PET-OMat-S (machine-learned potential) predicts that tetragonal BaZnVO4 [No. 107] (at a pressure of 10 GPa) has a V/N of 13 Å³ per atom.
PET-OMat-S (machine-learned potential) gives Fe2PdPt3Ni2 [Pmmm] a V/N of 13 Å³ per atom.
MACE-MPA-0 (machine-learned potential) predicts that tetragonal MgY2GeO6 [No. 123] has a V/N of 11 Å³ per atom.
RPBE gives δ-TiN a V/N of 10 Å³ per atom. Experimentally, it has a volume of 9.51 Å³/atom (diffraction).
DFT-PBEsol gives orthorhombic TiMoVN3 [No. 44] a V/N of 9 Å³ per atom.
DFT-PBEsol predicts that tetragonal In2Ga2Al3P7 [No. 119] has a V/N of 22 Å³ per atom.
DFT-PBEsol gives hexagonal NiTe a V/N of 18 Å³ per atom. Experimentally, it has a volume of 18.45 Å³/atom (diffraction).
DFT-PBE gives rock-salt RbBr (biaxially strained by +1.5% in the (110) plane) a V/N of 44 Å³ per atom. Experiment gives unstrained RbBr (Fm-3m) a volume of 40.65 Å³/atom (diffraction).
DFT-PBEsol predicts that Ni2OSe [R-3m] has a V/N of 11 Å³ per atom.
PET-OMat-S (machine-learned potential) gives B2 TiFe a V/N of 13 Å³ per atom. In experiments on it, the volume is 13.18 Å³/atom (diffraction).
DFT-PBE predicts that tetragonal ScInN2 [No. 123] (uniaxially strained by +1.2% along [110]) has a V/N of 12 Å³ per atom.
DFT-PBEsol predicts that NiCu2 [Fm-3m] has a V/N of 13 Å³ per atom.
PET-OMAD-S+D3(BJ) (machine-learned potential) predicts that cubic Bi2O3 [No. 227] (biaxially strained by +1% in the (111) plane) has a V/N of 17 Å³ per atom. When unstrained Bi2O3 (P-421c) is measured, the volume is 16.88 Å³/atom (diffraction).
DFT-PBEsol predicts that rhombohedral K2SeBr3I3 [No. 160] has a V/N of 35 Å³ per atom.
r2SCAN+rVV10 predicts that TiSn2Se6 [C2/m] has a V/N of 25 Å³ per atom.
DFT-r2SCAN predicts that Cs3ZnBr5 [I4/mcm] (-3% biaxial strain in the (001) plane) has a V/N of 38 Å³ per atom.